monoclinic Y$_{2}$PdTe$_{6}$ [No. 12] / r2SCAN+rVV10 / density: 6.00 g/cm³ / energy above competing phases: 171 meV/atom / cohesive energy: 4.02 eV/atom / states at Fermi level: 0.24 per eV per atom
Cs2PbI2Cl2 [I4/mmm] / HSE06 / computed least direct gap: 3.10 eV [expt.: optical gap 3.01 eV (diffuse reflectance)]
cubic RhCdSb [No. 216] / anisotropic Eliashberg theory in PBEsol / superconducting temperature by anisotropic Eliashberg theory: 2.7 K
rhombohedral lithium metaborate [No. 167] / r2SCAN / volume: 9.0 Å³ per atom [expt.: LiBO2 (P21/c): volume 9.26 Å³/atom (diffraction)]
cubic indium monotelluride [No. 216] / r2SCAN+rVV10 / energy of formation: -0.10 eV per atom [expt.: InTe (I4/mcm): formation enthalpy -71.2 kJ/mol (298.15 K, direct synthesis in a calorimetric bomb)]
tetragonal Fr$_{3}$BiBr$_{6}$ [No. 84] / r2SCAN, of the electrons alone / birefringence: 0.007 / refractive index: 1.860
rhombohedral Rb$_{2}$KTlCl$_{4}$ [No. 160] / r2SCAN, of the electrons alone, at long wavelengths / birefringence: 0.012 / refractive index: 1.754
rhombohedral Th$_{2}$PPo [No. 166] / PBEsol / net moment: 0.00 μB per atom
SrMnBr6 [R-3] / r2SCAN+U+rVV10 / largest atomic moment: 3.61 μB / magnetisation: 0.15 T / lead of parallel spins over the best other order: 6 meV per magnetic atom
LaBO3 [Pnma] / r2SCAN, of the electrons alone, at long wavelengths / birefringence: 0.102 / refractive index: 1.898 [expt.: refractive index 1.882 (at 589 nm, greatest principal value)]
orthorhombic LaB$_{2}$N$_{3}$ [No. 36] / HSE06 / computed band gap: 2.70 eV
demicheleite-(Cl) (bismuth sulfochloride) / optB88-vdW / energy of formation: -0.80 eV per atom [expt.: formation enthalpy -208 kJ/mol (give or take 0.023, at 298 K, from decomposition pressures)]
cubic Bi$_{12}$SnO$_{20}$ [No. 197] / r2SCAN / mean electron mass: 0.72 electron masses
orthorhombic LaLuAl$_{2}$O$_{6}$ [No. 31] / r2SCAN / bulk modulus: 205 GPa